HSE03 run on wurtzite cadmium(II) telluride, silicon substitutional on cadmium (Si(Cd)), 1 in 18 finished: computed max. energy gap near E_F = 0.849 eV, computed energy gap between occupied and unoccupied states = 0.849 eV [lab value: CdTe (wurtzite, P63mc): band gap 1.53 eV (nanostructure, micro-photoluminescence)]
r2SCAN+SOC run on In2Ga13Al9N15P9 (P31m), close pair (remark: doubtful: it includes the strain energy of another functional's geometry) finished: E_int of the pair (< 0 for attraction) = -0.084 eV
r2SCAN run on CdZn5Te6 (R3), silver substitutional on zinc (Ag(Zn)) (site 3 of 3), 1 in 20 finished: lattice parameter along the a axis = 7.562 angstrom, unit cell dimension c = 21.60 angstrom, ⟨d_NN⟩ (dopant site, 4-fold coordination) = 2.739 angstrom, change in average atomic volume = 0.354 %
r2SCAN+rVV10 run on CrRh2 (P63/mmc) finished: electronic DOS in a window of about ±0.2 eV centered on the Fermi energy = 0.734 states/eV per atom